First-principles data

With r2SCAN+SOC, we obtain for electrons in tetragonal Al₂MoO₆ [P4₂/mnm] (remark: The undoped crystal's own electrons and holes change the coefficient by 10 μV/K or more up to 10¹⁸ per cm³ at 900 K, and the second set's often at heavier doping and lower temperature too. Those values hang on the gap, and on giving electrons and holes the same relaxation time. r2SCAN usually makes a gap too narrow. HSE06 gives these bands a gap of 2.21 eV) a thermopower at 300 K for a doping level of 1e+18 cm⁻³ of -523 μV K⁻¹, a thermopower at 300 K for a doping level of 1e+19 cm⁻³ of -327 μV K⁻¹, a thermopower at 300 K for a doping level of 1e+20 cm⁻³ of -148 μV K⁻¹ and a thermopower at 300 K for a doping level of 1e+21 cm⁻³ of -43 μV K⁻¹.

Calculations on orthorhombic TmPdAs [Pnma] with r2SCAN+SOC (remark: The undoped crystal's own electrons and holes change the coefficient by 10 μV/K or more up to 10¹⁹ per cm³ at 300 K, up to 10²⁰ at 600 K and up to 10²⁰ at 900 K, and the second set's often at heavier doping and lower temperature too. Those values, of which some even have their sign reversed, hang on the gap, and on giving electrons and holes the same relaxation time. r2SCAN usually makes a gap too narrow. In the DFT code and without spin-orbit coupling, HSE06 gives these bands no gap) yield a Seebeck tensor component S_cc at 300 K without doping of -28 μV K⁻¹, a Seebeck tensor component S_cc at 600 K without doping of -48 μV K⁻¹ and a Seebeck tensor component S_cc at 900 K without doping of -58 μV K⁻¹.

Calculations on monoclinic Ag₄HgGe₂S₇ [Cc] with r²SCAN yield a closest Ge–S contact distance of 2.18 angstrom, a closest Ag–S contact distance of 2.48 angstrom and a closest Hg–S contact distance of 2.50 angstrom.

Calculations on triclinic NiSnF₄ [P1̄] with r2SCAN+U yield a formation energy of -2.3 eV per atom.

With r²SCAN, we obtain for monoclinic Rb₆Si₂O₇ [P2₁/c] a V/N of 19 A^3/atom. In the lab, it shows a volume of 18.53 Å³/atom (diffraction).

Calculations on ZnSnAsP [Cc] with r²SCAN yield a mean vibrational wavenumber of the Zn sublattice of 147 cm-1, a mean vibrational wavenumber of the Sn sublattice of 137 cm-1, a mean vibrational wavenumber of the As sublattice of 176 cm-1 and a mean vibrational wavenumber of the P sublattice of 292 cm-1.

Calculations on MgGa2O4 [P4122] (at 300 K) with r²SCAN yield a 50% thermal conductivity accumulation frequency of 76 cm-1 and a 90% thermal conductivity accumulation frequency of 135 cm-1.

With r²SCAN, we obtain for trigonal ordered Mg₀.₂Zn₀.₈Se [P3m1] a V/N of 23 A^3/atom.